First-principles data

r2SCAN run on HfMoN2 (P-3m1, no. 164), (10-10)-plane biaxial strain: -1.6% (remark: doubtful: the k-mesh, or the interpolation on it, may be too coarse) finished: N(E) within ~0.2 eV of EF = 0.285 states/eV per atom, Fermi-surface average of vF = 3.566 10⁵ m/s
r²SCAN+D3(BJ) run on Sn2CS2 (I4/mmm, no. 139) finished: N(E) within ~0.2 eV of EF = 0.260 states/eV per atom
r2SCAN run on Co2NiCu (R3m, no. 160), (10-10)-plane biaxial strain: +2.4% finished: N(E) within ~0.2 eV of EF = 0.829 states/eV per atom, Fermi-surface average of vF = 3.484 10⁵ m/s, spin polarisation of the electronic states near the Fermi level = -66.91 %, highest spin moment of any atom = 1.876 μ_B
PBE run on CoZrP2 (P4/nmm, no. 129), +3% strain along [001], no Poisson relaxation finished: N(E) within ~0.2 eV of EF = 0.633 states/eV per atom, energy difference ΔE with respect to the unstrained lattice = 10.22 meV/atom, uniaxial stress σ (positive in tension) = 7.423 GPa
LAK run on Sr2RuNbO6 (P4/mmm, no. 123) finished: N(E) within ~0.2 eV of EF = 0.127 states/eV per atom, spin polarisation of the electronic states near the Fermi level = -98.64 %, highest spin moment of any atom = 0.796 μ_B
SCAN run on B2 AlNi (Pm-3m) finished: N(E) within ~0.2 eV of EF = 0.403 states/eV per atom, Fermi-surface average of vF = 7.483 10⁵ m/s
vdW-DF-cx run on Fe3Ni2 (P4/mmm, no. 123) finished: N(E) within ~0.2 eV of EF = 0.693 states/eV per atom, spin polarisation of the electronic states near the Fermi level = -11.77 %, highest spin moment of any atom = 2.502 μ_B [experimental value: Fe0.6Ni0.4 (alloy, Fm-3m): ordered moment 2.44 μB (polycrystal, for Fe, 298 K, disordered, neutron scattering)]
RPBE run on HfSnSe4, sheet, on the lattice of HfSnS4 (remark: doubtful) finished: N(E) within ~0.2 eV of EF = 0.188 states/eV per atom
RPBE run on TaRu2Ag (Fm-3m) finished: N(E) within ~0.2 eV of EF = 1.381 states/eV per atom, Fermi-surface average of vF = 2.782 10⁵ m/s
PW91 run on TiIrO4 (Cmmm, no. 65), strained +3.6% in shear between [010] and [100] finished: N(E) within ~0.2 eV of EF = 0.384 states/eV per atom, energy difference ΔE with respect to the unstrained lattice = 1.315 meV/atom, tangential stress = 1.105 GPa
PBEsol run on VCrB7C (Pm, no. 6), (001)-plane biaxial strain: +1.5% finished: N(E) within ~0.2 eV of EF = 0.132 states/eV per atom, energy difference ΔE with respect to the unstrained lattice = 6.545 meV/atom, ⟨σ∥⟩ (tension positive) = 9.201 GPa
PBEsol+U run on rutile CrO2 (P42/mnm), +1.5% uniaxial strain along [001], other dimensions held finished: N(E) within ~0.2 eV of EF = 0.135 states/eV per atom, spin polarisation of the electronic states near the Fermi level = 100 %, highest spin moment of any atom = 2.359 μ_B
PBEsol run on NiAs-type SnCu, uniaxial strain ε = +1.5% along [0001] finished: N(E) within ~0.2 eV of EF = 0.319 states/eV per atom, Fermi-surface average of vF = 11.31 10⁵ m/s, uniaxial stress σ (positive in tension) = 1.902 GPa
WC run on MnSn2 (I4/mcm, no. 140), (100)-plane biaxial strain: -2.25% finished: N(E) within ~0.2 eV of EF = 0.530 states/eV per atom, spin polarisation of the electronic states near the Fermi level = -32.64 %, highest spin moment of any atom = 2.210 μ_B [experimental value: unstrained MnSn2 (I4/mcm): ordered moment 2.33 μB (for Mn)]
PBE run on MoSi (Cmmm, no. 65) finished: N(E) within ~0.2 eV of EF = 0.758 states/eV per atom, Fermi-surface average of vF = 6.147 10⁵ m/s
PBE run on In2O (Pn-3m) finished: N(E) within ~0.2 eV of EF = 0.493 states/eV per atom
LDA run on NaSn3 (Pm-3m) finished: N(E) within ~0.2 eV of EF = 0.407 states/eV per atom
r2SCAN run on ZrCd3 (Pm-3m, no. 221) finished: N(E) within ~0.2 eV of EF = 0.763 states/eV per atom, Fermi-surface average of vF = 4.221 10⁵ m/s
PBE+D3(BJ) run on NbWS2Se2 (P-6m2, no. 187) finished: N(E) within ~0.2 eV of EF = 0.473 states/eV per atom
TPSS run on Sn2GePb7 (Imm2, no. 44) finished: N(E) within ~0.2 eV of EF = 0.230 states/eV per atom
PBE run on MoTe2, sheet, -1.6% biaxial strain in its plane finished: N(E) within ~0.2 eV of EF = 0.266 states/eV per atom
LDA run on CuGaSe2 (P4/mmm, no. 123), uniaxial strain ε = -1.5% along [001] finished: N(E) within ~0.2 eV of EF = 0.388 states/eV per atom, Fermi-surface average of vF = 7.640 10⁵ m/s
PBE run on NbO2, sheet finished: N(E) within ~0.2 eV of EF = 0.774 states/eV per atom
PBEsol run on NbTaV2Si4 (Pmmm) finished: N(E) within ~0.2 eV of EF = 0.592 states/eV per atom